{"compound": "orthorhombic GeS", "space_group": "Pnma", "method": "r²SCAN", "calculated width of the largest electronic gap close to E_F [eV]": 1.296, "calculated electronic gap between occupied and empty levels [eV]": 1.296, "lab value": "band gap = 1.74 eV (orthorhombic, 4.2 K)"}
{"compound": "MoSSe", "space_group": "P3m1", "system": "sheet, 3 layers", "method": "rVV10", "cleaving energy [J/m2]": 0.50}
{"compound": "LiBeIrCu", "space_group": "F-43m", "system": "Zn substituting for Cu, 1 in 8", "method": "PET-OMAD-S (machine-learned potential)", "substitution energy E_sub [eV]": -0.19}
{"compound": "AgAl4", "space_group": "R-3m", "system": "(10-11) surface, 7.5 Å film", "method": "GGA-PBEsol", "remark": "doubtful", "density of states within about 0.2 eV of the Fermi energy [states/eV per atom]": 0.313}
{"compound": "iron", "space_group": "Fm-3m", "system": "(111) surface, 15.7 Å film", "method": "EAM (force field)", "surface formation energy [J/m2]": 1.43, "lab value": "Fe (phase not stated): mean surface energy = 1.95 J/m² (crystal-vapor)"}
{"compound": "PtNiGeSi", "space_group": "Pmn21", "system": "(100) surface, 10.7 Å film", "method": "GGA-PBEsol", "electron work function [eV]": 4.84}
{"compound": "SnGeBi4Te8", "space_group": "C2/m", "system": "free-standing 2D crystal, 2 layers", "method": "rVV10", "mean NN distance [Å]": 3.101, "geometric thickness (center to center of the outermost atoms) [Å]": 25.40, "average interlayer spacing [Å]": 14.08}
{"compound": "TaWS2Se2", "space_group": "P-6m2", "method": "PBE+D3(BJ)", "ΔH_f [eV per atom]": -0.82}
{"compound": "TiNb2MoSi8", "space_group": "C222", "system": "gallium on the silicon site (GaSi) (next to 1 Mo, 3 Nb, 9 Si and 1 Ti), 1 in 16", "method": "GGA-PBEsol", "substitution energy E_sub [eV]": 0.35}
{"compound": "Pb2SSe", "space_group": "R-3m", "system": "(11-20) surface, 4.3 Å film", "method": "GGA-PBE", "calculated E_g (direct) [eV]": 1.850, "lab value": "bulk PbS0.5Se0.5 (alloy, Fm-3m): band gap = 0.33 eV (300 K)"}
{"compound": "NaBaBi", "space_group": "P-62m", "method": "SevenNet-l3i5 (machine-learned potential)", "V/N [Å³/atom]": 37.8, "lab value": "volume = 36.16 Å³/atom (diffraction)"}
{"compound": "Cd2STe", "space_group": "R3m", "system": "neutral S vacancy (site 1 of 2), 32-atom cell, from the pure elements", "method": "PBE+D4", "remark": "doubtful: it includes the strain energy of another functional's geometry", "E_f [eV]": 2.64}
{"compound": "Nb2Si3C5", "space_group": "Cm", "system": "neutral vacancy on the silicon sublattice (VSi) (site 2 of 2), 30-atom cell", "method": "r2SCAN+rVV10", "density of states within about 0.4 eV of the Fermi energy [states/eV per atom]": 0.300}
{"compound": "NbAl12", "space_group": "Im-3", "system": "(001) surface, 3.8 Å film", "method": "GGA-PBEsol", "electron work function [eV]": 4.29}
{"compound": "Au2AlSn", "space_group": "P-6m2", "method": "SevenNet-0 (machine-learned potential)", "remark": "doubtful: it relaxed to a cell whose proportions differ from the given one's by over 8%", "V/N [Å³/atom]": 21.3}
{"compound": "TiNiGeV", "space_group": "Pmn21", "system": "(100) surface, 4.2 Å film", "method": "PET-OMat-S (machine-learned potential)", "surface formation energy [J/m2]": 1.67}
{"compound": "Sn2ScBiSb2Te8", "system": "free-standing 2D crystal", "method": "r²SCAN", "calculated bandgap energy [eV]": 0.86}
{"compound": "AuInSe2", "space_group": "R3m", "system": "(11-20) surface, 4.3 Å film", "method": "GGA-PBE", "remark": "doubtful: it includes the strain energy of another functional's geometry", "surface formation energy [J/m2]": 0.06}
{"compound": "w-BN", "space_group": "P63mc", "system": "(11-20) surface, 6.4 Å film", "method": "GGA-PBE", "mean NN distance [Å]": 1.496, "film thickness measured between the outermost atomic centers [Å]": 5.033, "shortest interatomic distance [Å]": 1.417}
{"compound": "HfZrSe2Te2", "space_group": "P3m1", "system": "iodine on the selenium site (ISe) (next to 3 Hf), 1 in 8", "method": "DFT-LDA", "remark": "doubtful", "density of states within about 0.4 eV of the Fermi energy [states/eV per atom]": 0.271}
{"compound": "CdGeO3", "space_group": "R-3c", "system": "(11-20) surface, 5.3 Å film", "method": "DFT-LDA", "surface formation energy [J/m2]": 0.87}
{"compound": "β-silicon nitride", "system": "(0001) surface, 4.4 Å film", "method": "r2SCAN+D4", "surface formation energy [J/m2]": 3.36, "lab value": "Si3N4 (phase not stated): mean surface energy = 1.8 J/m² (clean powder)"}
{"compound": "Cu6GaSn", "space_group": "P-6m2", "system": "neutral H interstitial, 24-atom cell, from the pure elements", "method": "GGA-PBEsol", "E_f [eV]": 0.40}
{"compound": "MnReS4", "space_group": "P-1", "system": "free-standing 2D crystal, 2 layers", "method": "PBE+D3(BJ)", "remark": "doubtful", "ionisation energy [eV]": 5.66}